BaZnO<sub>2</sub> (barium zinc oxide) (Pnma), (100) face, 9.0 Å thick film | HISS+SOC | ionization potential 4.3 eV
Ba<sub>5</sub>Sb<sub>4</sub> (Cmce), (001) face, 9.0 Å thick film | hybrid DFT (HSE06) | ionization potential 3.0 eV
PdIn (Pm-3m) | BEEF-vdW | density of states within about 0.4 eV of the Fermi level 0.393 states/eV per atom
Sr2Ir, (110) film, about 8 Å thick, with Co for the outermost Ir | hybrid DFT (HSE06) | computed band gap 0.0 eV
Th<sub>2</sub>Rb<sub>3</sub>K<sub>5</sub>Se<sub>8</sub> (P1) | DFT (PBEsol) | mean electron effective mass 0.43 electron masses
CsVO<sub>3</sub> (caesium metavanadate) (Pbcm), (010) face, 18.2 Å thick film | DFT (r2SCAN) | electron affinity 2.9 eV
rhombohedral Al4C3 (R-3m), Rh substituting for Al (4-fold site), 1 in 28 | DFT (r2SCAN) (remark: doubtful: the result may have an error that comes from the set-up or the analysis) | mean distance from the doped site to its 4 nearest neighbours 2.133 Å
TiSnSi2O8 (Pmmm) | revTPSS (remark: doubtful: the cell and its end members may not have kept one structure) | energy of mixing from TiSiO4 and SnSiO4 in the Pmmm structure 15.06 meV/atom
Au3In (Pmmn), (001) surface, 20.5 Å film | r²SCAN+SOC | work function 4.7 eV
AgAuAl2O4 (P-6m2), (11-20) surface, 4.3 Å film | DFT (r2SCAN) | electron affinity 3.6 eV
CrMgRb<sub>2</sub>H<sub>6</sub> (P-3m1) | hybrid DFT (HSE06) (remark: doubtful: two programs disagree under PBEsol) | largest spin moment on one atom 1.587 μB
VCo (Pm-3m) | DFT (PBEsol) | net magnetic moment 0.9 μB per atom
Sc<sub>5</sub>SbSe<sub>4</sub> (Immm), (100) face, 11.0 Å thick film | hybrid DFT (HSE06) | computed band gap 0.0 eV
MnTaGe (P-62m), (10-10) face, 16.7 Å thick film | hybrid DFT (HSE06) (remark: doubtful) | work function 4.2 eV
PdMnO<sub>4</sub> (P-1), tungsten substitutional on manganese, 1 of 6 replaced | PBEsol+DMFT | largest lasting moment of a d shell in the paramagnet 2.966 μB | largest instantaneous moment of a d shell 3.163 μB
Hf<sub>4</sub>S (P2/c), (001) face, 11.4 Å thick film | DFT-LDA | density of states within about 0.2 eV of the Fermi level 1.028 states/eV per atom
NaPdO6I (P312), S substituting for O, 16.7% S | hybrid DFT (HSE06) | computed widest gap near the Fermi level 2.533 eV | computed gap between filled and empty levels 2.533 eV
Au<sub>6</sub>PdCo<sub>2</sub> (C2/m) | DFT (PBEsol) | formation energy 0.1 eV per atom
MnRb<sub>2</sub>Cl<sub>6</sub> (Fm-3m) | DFT (r2SCAN) | lattice constant a 9.904 Å [experimental value: a = 9.82 Å (powder)]
MoWNb<sub>2</sub>Se<sub>8</sub> (P-6m2), neutral tungsten antisite on the selenium site (site 3 of 4), 36-atom cell, chemical potentials of the pure elements | HSE06+D3(BJ) (remark: doubtful: it includes the strain energy of another functional's geometry) | formation energy 5.1 eV
Al<sub>2</sub>Fe<sub>8</sub>Si (C2/m), (001) face, 10.6 Å thick film | DFT (PBEsol) | work function 4.2 eV
TiSi (titanium monosilicide) (Cmmm), (100) face, 9.0 Å thick film | DFT (PBEsol) | density of states within about 0.2 eV of the Fermi level 0.792 states/eV per atom
CaNaP (F-43m), (110) face, 14.2 Å thick film | TASK | ionization potential 3.7 eV
Ca3Pt2Au (Cmmm), (100) surface, 9.8 Å film | DFT (PBEsol) | surface energy 0.7 J/m²